Calculated properties

crystal & space group & case & functional & remark & computed band-gap energy [eV] & experiment \\
\hline
ordered Cd₀.₅Zn₀.₅Se & No. 160 & - & revPBE+D3(BJ) & - & 0.74 & Cd0.5Zn0.5Se (alloy, F-43m): band gap = 2.1 eV (experimental value quoted from Adachi's 2009 compilation) \\
(001)-oriented m-ZrO₂ surface & - & film thickness 5.2 Å & DFT (LDA) & - & 3.67 & bulk ZrO2 (P21/c): band gap = 5.5 eV \\
S & No. 5 & - & vdW-DF-cx & doubtful: it relaxed to a cell whose proportions differ from the given one's by over 8% & 1.25 & S (Fddd): band gap = 2.65 eV (298 K) \\
InBi & - & (110)-oriented film, ≈10 Å thick, Bi → As substitution at the outermost Bi sites & hybrid DFT (HSE06) & - & 0.41 & - \\
NiZn & - & (110)-oriented film, slab thickness of about 8 Å & MS2 & - & 0.00 & - \\
wurtzite AlN & No. 186 & - & hybrid DFT (HSE06) & - & 5.34 & band gap = 6.28 eV (hexagonal, 0 K) \\
(100)-oriented Ga₃As₂P surface & No. 119 & film thickness 6.0 Å & PBE0@PBE & - & 1.63 & - \\
Ag₂AlF₅ & No. 123 & - & HSE06@PBE & - & 3.77 & - \\
(010)-oriented Cd₂ZnS₂Se surface & No. 44 & film thickness 6.1 Å & DFT-PBE & - & 1.66 & - \\
SnCuO₂ & No. 99 & free-standing 2D crystal, thickness of 3 layers & DFT-PBEsol & - & 0.00 & - \\
(010)-oriented CoNiGeSi surface & No. 11 & film thickness 4.9 Å & DFT-PBEsol & - & 0.00 & - \\
(110)-oriented Ga₂Al₂PN₃ surface & No. 42 & film thickness 7.2 Å & HSE06@PBE & - & 1.23 & - \\
AlB₂N₃ & No. 8 & - & HSE06@PBE & - & 4.50 & - \\
GaAlN2 & P3m1 & (11-20) surface, 9.4 Å film & HSE06@PBE & - & 3.64 & - \\
ZrMo₂O₈ & No. 164 & free-standing 2D crystal, thickness of 2 layers & HSE06@PBE & - & 5.04 & - \\
ordered Sn₀.₂₅Si₀.₂₅Ge₀.₅ & No. 160 & - & PBE+D3(BJ) & - & 0.00 & - \\